Computed values

Na2SrSnSe4 [I-42m] was studied in DD-RSH-CAM, where its calculated band gap by DD-RSH-CAM equals 3.61 eV.

Within DD-RSH-CAM, Bi3AlO6 [Cmc21] is found to have a calculated band gap by DD-RSH-CAM of 4.08 eV.

Within DD-RSH-CAM, SrAl2SiO3N2 [P2_12_12_1] is found to have a calculated band gap by DD-RSH-CAM of 6.76 eV.

MgHgSe2 [Pmn2_1] was studied in DD-RSH-CAM, where its calculated band gap by DD-RSH-CAM equals 1.78 eV.

Within DD-RSH-CAM, MgZnTe2 [Pmn21] is found to have a calculated band gap by DD-RSH-CAM of 3.28 eV.

Within DD-RSH-CAM, sodalite-type Ca4Al6O13 is found to have a calculated band gap by DD-RSH-CAM of 7.98 eV.

cubic perovskite TlMgF3 was studied in DD-RSH-CAM, where its calculated band gap by DD-RSH-CAM equals 6.61 eV.

Hg3TeI4 [Cc] was studied in DD-RSH-CAM, where its calculated band gap by DD-RSH-CAM equals 2.76 eV.

Within DD-RSH-CAM, InO(OH) [Pmn2_1] is found to have a calculated band gap by DD-RSH-CAM of 5.04 eV. Measurements on InO(OH) (Pmn21) find an optical gap of 3.7 eV (at an unstated temperature, by diffuse reflectance, on a powder).

Within DD-RSH-CAM, CaAlSiN3 [P2_1] is found to have a calculated band gap by DD-RSH-CAM of 5.77 eV. Experimentally, CaAlSiN3 (Cmc21) has an optical gap of 5.3 eV (powder, absorption edge, approximate, diffuse reflection).

Ga3BN4 [Cm] was studied in DD-RSH-CAM, where its calculated band gap by DD-RSH-CAM equals 4.07 eV.

Mg3Te2Se [Cc] was studied in DD-RSH-CAM, where its calculated band gap by DD-RSH-CAM equals 3.88 eV.

chalcopyrite ZnSiP2 [I-42d] was studied in DD-RSH-CAM, where its calculated band gap by DD-RSH-CAM equals 2.03 eV. As measured, ZnSiP2 (I-42d) has a band gap of 2.05 eV (chalcopyrite, single crystal, 298 K, approximate value).

Within DD-RSH-CAM, rock-salt SrS [Fm-3m] is found to have a calculated band gap by DD-RSH-CAM of 4.27 eV. Experiment gives SrS (Fm-3m) a band gap of 4.3 eV (face-centred cubic).

Within DD-RSH-CAM, MgHgTe2 [I-42d] is found to have a calculated band gap by DD-RSH-CAM of 2.02 eV.

orthorhombic BaSi2 [Pnma] was studied in DD-RSH-CAM, where its calculated band gap by DD-RSH-CAM equals 1.26 eV. When it is measured, the band gap is 1.24 eV (diffuse reflectance).